monoclinic Zn₃Pb₅Se₄Te₄ in Cm, #8 | DFT (LDA) (remark: doubtful: it includes the strain energy of another functional's geometry) | formation enthalpy -0.3 eV atom⁻¹
tetragonal HfTiMoPd in P4mm, #99 | mBEEF | formation enthalpy -0.5 eV atom⁻¹
PbCd2Te3 in C2/c | DFT (LDA) (remark: doubtful: it includes the strain energy of another functional's geometry) | formation enthalpy -0.3 eV atom⁻¹
monoclinic HfSn₂TiS₈ in C2/m, #12, (001)-plane biaxial strain: +3.6% | optPBE-vdW | volume 24 A^3/atom
trigonal HfZr₂Se₆ in P3̄1c, #163 | HSE06+D3 | E − E(P3̄1m order, 67% unlike pairs) 0.007 meV/atom
orthorhombic BaPbSn₂O₆ in Amm2, #38, (001) biaxial strain, ε_∥ = +1%, ε_⊥ = 0 | DFT-PBEsol | harmonic average of the effective mass of holes over crystal directions 1.370 m_0 | strain energy per atom 2.535 meV/atom | mean biaxial stress (tension positive) 3.110 GPa
Ba2WGaO6 in Fm-3m | optPBE-vdW | volume 13 A^3/atom
orthorhombic BeSiSb₂ in Pmm2, #25 | DFT (r2SCAN) | theoretical density 4.725 g cm⁻³ | ⟨d_NN⟩ 2.483 Å
orthorhombic Pt₄NiAl₂Ge₃ in Amm2, #38 | PBEsol+DMFT | highest long-lived on-site d-electron moment in the paramagnetic (PM) phase 0.043 μB | largest instantaneous d-shell moment m_inst 0.943 μB | mass enhancement factor 1.035
orthorhombic Ta₅Al in Cmmm, #65, +1.5% uniaxial deformation along [010] | EAM (force field) (remark: doubtful: it relaxed to a cell whose proportions differ from the given one's by over 8%) | strain energy per atom 2.091 meV/atom | uniaxial stress (tension positive) 2.487 GPa
trigonal Al₃HfRh₈ in P3m1, #156 | DFT-PBEsol | formation enthalpy -0.3 eV atom⁻¹
tetragonal Li₂O (lithium oxide) in P4₂/mnm, #136 | DFT (LDA) | average electron effective mass 0.57 m_0
tetragonal BeO (beryllium oxide) in P4₂/mnm, #136, -3% [100] uniaxial strain, lateral dimensions fixed | hybrid DFT (HSE06) | calculated bandgap 9.4 eV [observed: unstrained BeO (P63mc): band gap 10.4 eV]
PbZrS3 in Pm-3m | SCAN+rVV10 | energy at which optical absorption first reaches 10 per micrometre 1.695 eV | reflectivity R(λ = 589 nm) 47.44 % | n at 589 nm 4.653 | imaginary part of the refractive index at 589 nm 1.859 | n at 193 nm 1.091 | imaginary part of the refractive index at 193 nm 1.320
orthorhombic Zr₃Pd₃Al₂Ga in Amm2, #38, ordering with Amm2 symmetry, 33% of pairs unlike | DFT-PBEsol | reflectivity R(λ = 589 nm) 59.00 % | n at 589 nm 3.473 | imaginary part of the refractive index at 589 nm 3.724 | n at 193 nm 1.359 | imaginary part of the refractive index at 193 nm 2.040
triclinic C₃₀H₃₆Br₂N₂S₄ in P1̄, #2 | HSE06+D3 | calculated minimum direct band gap 1.387 eV | harmonic average of the effective mass of holes over crystal directions 4.457 m_0
tetragonal LiCa₄TaNb₂O₁₂ in I4/mmm, #139 | MN15 | calculated bandgap 5.9 eV
rhombohedral MnCo₄Te₆ in R3̄, #148, (0001)-plane biaxial strain: -3% | hybrid DFT (HSE06) (remark: not the ground state) | density of electronic states g(E) within roughly 0.4 eV on either side of the Fermi level 0.286 states/eV per atom | degree of spin polarisation around E_F 59.25 % | largest local magnetic moment (spin contribution) 4.287 μB
hexagonal RuCo₅Cu₂ in P6̄m2, #187 | DFT (LDA) | density of electronic states g(E) within roughly 0.2 eV on either side of the Fermi level 0.945 states/eV per atom | degree of spin polarisation around E_F -31.80 % | largest local magnetic moment (spin contribution) 1.513 μB
tetragonal CdHgOTe in P4̄, #81, (001) biaxial strain, ε_∥ = +1.5%, ε_⊥ = 0 | MACE-MPA-0+D3(BJ) (machine-learned potential) | strain energy per atom 4.154 meV/atom | mean biaxial stress (tension positive) 1.768 GPa
orthorhombic Hf₃PAs in Cmcm, #63 | DFT (r2SCAN) | density of electronic states g(E) within roughly 0.2 eV on either side of the Fermi level 0.382 states/eV per atom | modulus of rigidity (Hill average) 53.45 GPa | VRH Young's modulus 142.2 GPa | Poisson's ratio (Hill) 0.330 | longitudinal sound speed in the polycrystalline material 4.382 km s⁻¹ | shear sound speed (polycrystalline) 2.207 km s⁻¹
rhombohedral Hf₂Cr₃Fe in R3̄m, #166 | DFT (r2SCAN) | volume 14 A^3/atom
BaZrO3 in P21/m, on the lattice of BaTiO3 | DFT-PBEsol | calculated bandgap 3.3 eV [observed: unstrained BaZrO3 (cubic perovskite, Pm-3m): band gap 4.74 eV (UV-visible transmittance)]
orthorhombic FeB (iron monoboride) in Cmcm, #63, +1.5% uniaxial deformation along [010] | DFT (LDA) | density of electronic states g(E) within roughly 0.2 eV on either side of the Fermi level 0.850 states/eV per atom | ⟨v_F⟩ 2.405 10⁵ m/s | degree of spin polarisation around E_F -54.29 % | largest local magnetic moment (spin contribution) 1.146 μB | MAE per atom (> 0 for easy axis) 0.024 meV/atom | K_MCA (> 0 for an easy axis) 0.503 MJ/m³ [observed: unstrained FeB (Pnma): ordered moment 1.1 μB (for Fe, 4 K, magnetisation), magnetic anisotropy constant 0.4 MJ/m³ (an effective constant for the orthorhombic crystal, at room temperature)]